Cu2ZnGeSe4 (space group I-4), -3% biaxial strain in the (100) plane; CHGNet 0.3.0 (machine-learned potential); cell volume per atom 22.3 Å^3/atom [measured: unstrained Cu2ZnGeSe4 (I-42m): volume = 21.73 Å³/atom (diffraction)]
copper cobalt tin selenide (space group No. 5), (001) biaxial strain, ε = +2%; PBE; cell volume per atom 23.7 Å^3/atom [measured: unstrained Cu2CoSnSe4 (I-42m): volume = 22.72 Å³/atom (diffraction)]
zinc-blende Si0.5Ge0.5 (space group No. 216); PBE; cell volume per atom 21.9 Å^3/atom
CuPt-type In0.5Al0.5P, +0.75% strain applied along the [11-20] axis; PBE; cell volume per atom 23.6 Å^3/atom